formula & space group & system & theory & remark & result & expt. \\
\hline
CuAu-I ordered InGaAs2 & P-4m2 & - & PBEsol+SOC & - & energy of formation -0.24 eV per atom & - \\
B2Al2N3P & Pm, no. 6 & - & MACE-MPA-0 (machine-learned potential) & - & volume 10.0 Å³ per atom & - \\
InGa3Al2P6 & P3m1, no. 156 & - & LDA & - & volume 20.6 Å³ per atom & - \\
Pt2Pd2GeSi3 & Pm, no. 6 & biaxially strained by -0.8% in the (001) plane & r²SCAN & - & density of states within about 0.2 eV of the Fermi level 0.260 states/eV per atom & - \\
CoTiF6 & Fm-3m, no. 225 & biaxially strained by -1.5% in the (001) plane & HSE & not the ground state & calculated band gap 3.11 eV & - \\
HfGeSi2O8 & I-4m2, no. 119 & biaxially strained by -2% in the (001) plane & GGA-PBEsol & - & mean electron mass 0.37 electron masses & - \\
ScLa2AlO6 & R3 & - & GGA-PBE & - & energy of formation -3.15 eV per atom & - \\
B2NP & P3m1 & - & GGA-PBEsol & without LO-TO splitting & top optical phonon 964 cm⁻¹ & - \\
Sb4S3SeTe2 & - & sheet, +1% uniaxial strain along a shortest lattice vector & PET-OMat-S (machine-learned potential) & - & lowest optical phonon at the zone centre (negative if imaginary) 10.68 cm⁻¹ & - \\
ZrSi5N8 & Pm, no. 6 & - & GFN1-xTB (tight binding) & - & volume 12.0 Å³ per atom & - \\
YGaAl2O6 & R32, no. 155 & - & GGA-PBE & - & volume 10.6 Å³ per atom & - \\
Ba3CdTa2O9 & P-3m1 & -0.75% biaxial strain in the (0001) plane & GGA-PBE & - & mean electron mass 0.93 electron masses & - \\
LaAlO3 (lanthanum aluminum oxide) & I4/mcm, no. 140 & - & GGA-PBE & - & calculated smallest direct gap 3.682 eV & LaAlO3 (R-3c): band gap = 5.6 eV (single crystal, optical measurement) \\
Ca2ZrTiO6 & Amm2, no. 38 & - & WC & doubtful: it relaxed to a cell whose proportions differ from the given one's by over 8% & hole mass (harmonic mean over directions) 1.633 m_e & - \\
CrNbS4 & P-6m2, no. 187 & - & GGA-PBEsol & doubtful & density of states within about 0.2 eV of the Fermi level 0.484 states/eV per atom & - \\
Ge3Si11 & Imm2, no. 44 & +1.5% uniaxial deformation along [100] & GGA-PBEsol & - & longest distance from Si to its first shell of neighbours 2.403 Å; mean transverse strain -0.321 % & - \\